- orthorhombic Hg$_{2}$ZnS$_{3}$ [Cmc2$_{1}$, no. 36]: DFT-r2SCAN volume per atom 23.6 Å^3/atom
- trigonal Ti$_{6}$ON [P$\bar{3}$1c, no. 163]: DFT-r2SCAN volume per atom 13.7 Å^3/atom
- Hf(CN2)2 [Pbcn]: DFT-HSE06 volume per atom 16.5 Å^3/atom
- tetragonal Cd$_{4}$BeS$_{5}$ [I$\bar{4}$, no. 82]: DFT-r2SCAN volume per atom 22.6 Å^3/atom
- CdAl4As4S [Cm]: DFT-r2SCAN volume per atom 23.3 Å^3/atom
- elpasolite K2NaScF6 [Fm-3m]: r2SCAN+rVV10 volume per atom 14.6 Å^3/atom; vs experiment: volume = 15.20 Å³/atom (diffraction)
- monoclinic Hf$_{2}$TiO$_{6}$ [C2/c, no. 15]: DFT-r2SCAN volume per atom 11.3 Å^3/atom
- BaS2 [C2/c]: rev-vdW-DF2 volume per atom 29.0 Å^3/atom; vs experiment: volume = 29.04 Å³/atom (diffraction)
- trigonal Pb$_{3}$SnO$_{8}$ [P3$_{2}$21, no. 154]: DFT-r2SCAN volume per atom 16.4 Å^3/atom
- tetragonal ZnIn$_{2}$SnP$_{4}$ [I$\bar{4}$2m, no. 121]: DFT-r2SCAN volume per atom 24.2 Å^3/atom
- tetragonal NiRh$_{2}$Ga$_{3}$ [P4/mmm, no. 123]: DFT-r2SCAN volume per atom 13.0 Å^3/atom
- orthorhombic RbAlSiO$_{4}$ [Pna2$_{1}$, no. 33]: r2SCAN+rVV10 volume per atom 15.1 Å^3/atom
- monoclinic ordered SnTe$_{0.5}$S$_{0.5}$ [Pm, no. 6]: r2SCAN+rVV10 volume per atom 28.8 Å^3/atom
- stillwellite-type BaBPO$_{5}$: DFT-r2SCAN volume per atom 12.8 Å^3/atom; vs experiment: volume = 12.77 Å³/atom (diffraction)
- monoclinic Sr$_{3}$Ga$_{2}$As$_{4}$ [C2/c, no. 15]: r2SCANh volume per atom 27.0 Å^3/atom
- Hg1 Rb2 Sn1 Te4 [I-42m, tetragonal]: HSEsol volume per atom 35.5 Å^3/atom; vs experiment: volume = 35.31 Å³/atom (100 K, diffraction)